DFT (r2SCAN) gives ThRu₃C in Pm-3m, cubic a formation energy of -0.3 eV atom⁻¹.
r2SCAN+rVV10 gives BaAu₂GeSe₄ in I222, orthorhombic a computed band gap of 0.6 eV.
r2SCAN+DMFT at 600 K with no U on the anions predicts that Ti3CuO in Cmcm has a conductivity spectral weight from 0 to 0.5 eV in DMFT, normalised to its band-theory value of 95 %, a visible light transmittance of a 10 nm metal film (DMFT) of 24 %, a solar absorptance α_s of a planar surface (DMFT) of 43.2 %, a DMFT absorption coefficient at 5000 nm of 25.9 per μm, a reflectivity at 5000 nm (DMFT) of 83 % and an energy gap of the paramagnetic phase in the DMFT optical-response calculation of 0.0 eV.
hybrid DFT (HSE06) gives ullmannite-type IrSbS (remark: with a line 95% as strong at 172 cm⁻¹) a HSE06 phonon frequency ω of the strongest Raman-active mode with 150 < ω < 450 cm⁻¹ of 355 cm⁻¹.
hybrid DFT (HSE06) predicts that NdAlGe in I4₁md, tetragonal has a phonon MFP at 50% of cumulative κ_L at 300 K from the HSE06 Boltzmann transport equation of 47.4 nm and a relative contribution of four-phonon processes to the scattering of heat-carrying modes at 300 K, from the Boltzmann transport equation with HSE06 of 9.8 %.
r2SCAN, of the electrons alone, at long wavelengths gives MgZn₄O₅ in P3m1, trigonal a linear birefringence of 0.012 and a refractive index n of 1.988.
DFT (r2SCAN) gives the (110) surface of Mg2CdSe3 in Cmc21 a surface energy σ of 0.4 J m⁻².
r2SCAN+rVV10 gives BaSbO2Cl in Cmcm a formation energy of -2.4 eV atom⁻¹.
Boltzmann equation in the hybrid HSE06 predicts that ErZn₃P₃ in P6₃/mmc, hexagonal has a relative weight of the Wigner coherence term in κ_lat at 300 K (BTE with the HSE06 hybrid functional) of 5.31 %, a lattice thermal conductivity anisotropy ratio κ_max/κ_min at 300 K (BTE, HSE06) of 4.50, a phonon thermal conductivity κ_ph in the direction where it is lowest, from the Boltzmann equation with HSE06 at 300 K of 1.09 W/m-K, an average fractional linewidth Γ/ω at T = 300 K from the HSE06 phonon BTE of 4.16 % and an average lattice thermal conductivity at 300 K (HSE06) of 3.63 W/m-K.
r2SCAN, for the best-conducting or the mean polarisation gives TiGeSi in Cmcm (remark: above a zero of ε1 at 0.67 eV that is too damped to count) a lowest plasmon energy for the electric field along the most conductive direction or averaged over directions of 18.75 eV.
HSE06 (with r2SCAN's spin-orbit coupling added) gives SbSiTe₃ in R-3, rhombohedral (gap: HSE06, wavelength: 589, thickness: 500) a computed electronic band gap E_g with SOC included of 0.75 eV and a computed E_g^dir − E_g (with SOC) of 0.00 eV. When it is measured, the band gap is 0.6 eV (powder, optical absorption edge).
DFT (r2SCAN) gives a (011) slab of Ge₃Si₁₃ in P1, triclinic (remark: may be polar) a surface energy σ of 1.5 J m⁻².
DFT (r2SCAN) gives Ta₃N₅ in Cmcm, orthorhombic a density of 9.95 g cm⁻³, a formation energy with respect to competing phases of -114 meV/atom and a cohesive energy E_c of 7.25 eV atom⁻¹. Experimentally, it has a density of 9.85 g/cm³.
DFT (r2SCAN) gives MgZnS₂ in Pmn2₁, orthorhombic a computed min. direct gap of 3.28 eV.
Boltzmann equation in r2SCAN+U gives hübnerite (MnWO₄) (remark: without scattering by spins) a κ_L,max/κ_L,min at 300 K from the r²SCAN+U phonon BTE of 2.14, a lattice thermal conductivity along the least conductive direction at 300 K (BTE, r2SCAN+U) of 3.60 W/m-K, an orientation-averaged phonon thermal conductivity at T = 300 K from r²SCAN+U Boltzmann transport calculations of 5.44 W/m-K and an average κ_lat (r2SCAN+U, 300 K, grain size 50 nm) of 3.6 W/m-K.
Boltzmann transport with scattering in proportion to the density of states (r2SCAN's bands fitted to HSE06's, with spin-orbit coupling) predicts that ThOTe in P4/nmm (temperature: 600, bands: hse06) has a Seebeck coefficient S at 600 K and zero doping for a scattering rate proportional to the density of states of 74 μV/K.
DFT (r2SCAN) gives SrZr₂O₅ in Cmcm, orthorhombic a shear modulus G of 59 GPa and a Young's modulus (Y) of 157 GPa.
r2SCAN+rVV10 gives a (0001) slab of Sr₂AsBr in R-3m, rhombohedral (remark: may be polar) a surface energy σ of 0.8 J m⁻².
hybrid DFT (HSE06) gives BaSiTeO₆ in P312, trigonal a net magnetization of 0.0 μB/atom.
r2SCAN+rVV10 predicts that Ge2SiAs3 in P-3m1 has a bulk modulus B_0 of 89 GPa.
r2SCAN+rVV10 predicts that KCdGeAs₂ in P-1, triclinic has a computed band gap of 1.0 eV.
PBE0 predicts that thortveitite (Sc2Si2O7) in C2/m has a net magnetization of 0.0 μB/atom.
DFT (r2SCAN) gives Zr₃InC₄ in Pm-3m, cubic a shear modulus G of 133 GPa and a Young's modulus (Y) of 328 GPa.
DFT (r2SCAN) gives Mg2AuGa3 in P3m1 a shear modulus G of 16 GPa and a Young's modulus (Y) of 45 GPa.
DFT (r2SCAN) predicts that Ti4BeN2 in Cmcm has a formation energy of -1.3 eV atom⁻¹.
phonons alone in r2SCAN, at 300 K gives Pd₅AgP in P4/mmm, tetragonal (spin-orbit: if heavy) a phonon-limited electrical resistivity at 300 K of 9.63 micro-ohm cm and a r2SCAN electron mean free path at 300 K, including any spin-orbit correction of 14.5 nm.
DFT (PBEsol) gives CoPt₂Al₄ in R-3m, rhombohedral a density of 9.11 g cm⁻³, a formation energy with respect to competing phases of -1 meV/atom and a N(E_F) of 0.16 per eV per atom.
DFT (r2SCAN) gives fresnoite (Ba₂TiSi₂O₈) a cell volume per atom of 15 A^3/atom. In experiments on Ba2TiSi2O8 (P4bm), the volume is 14.55 Å³/atom (diffraction).
DFT (r2SCAN) predicts that Hf₅Si₃ in P6₃/mcm, hexagonal has a cell volume per atom of 18 A^3/atom.
DFT (r2SCAN) predicts that a (130) slab of Sc₃ReO in Cmcm, orthorhombic has a surface energy σ of 1.2 J m⁻².
r2SCAN, quasi-harmonic to first order predicts that La₆FeSn₂ in Fm-3m, cubic has a r²SCAN orientation-averaged coefficient of linear thermal expansion at 300 K of 14.5 ppm/K, an average linear thermal expansion coefficient from 300 to 1000 K calculated with r2SCAN of 14.8 ppm/K, a r2SCAN Grüneisen parameter γ at 300 K of 1.31 and a (∂P/∂T)_V at 300 K (r2SCAN) of 1.76 MPa/K.
DFT (r2SCAN) predicts that chalcopyrite BeGeP₂ has a κ_ph,a (300 K, r2SCAN BTE) of 66.38 W/m-K, a r2SCAN lattice thermal conductivity κ_L in the b direction at 300 K from the phonon Boltzmann equation of 66.38 W/m-K, a c-axis lattice thermal conductivity at 300 K from the Boltzmann transport equation with r2SCAN of 69.99 W/m-K, a r2SCAN BTE mean free path Λ_50 at 50% thermal conductivity accumulation at 300 K of 520.1 nm, a Tr(κ_L)/3 of the isotopically pure material at 300 K (BTE, r2SCAN functional) of 80.74 W/m-K and a Γ_4ph/Γ_total of heat-carrying phonons at 300 K (r2SCAN, BTE) of 5.0 %.